DFT results

1. B4Rh5 in P63/mmc: GGA-PBEsol V/N 10.7 A^3/atom [measured: volume = 10.72 Å³/atom (diffraction)]
2. In2NP in R3m, +1% isotropic strain within the (0001) plane: PET-OMAD-S (machine-learned potential) V/N 20.4 A^3/atom
3. face-centered tetragonal In: r²SCAN+SOC V/N 26.2 A^3/atom [measured: volume = 25.49 Å³/atom (diffraction)]
4. BiLaLi3P in P3m1: r²SCAN V/N 21.2 A^3/atom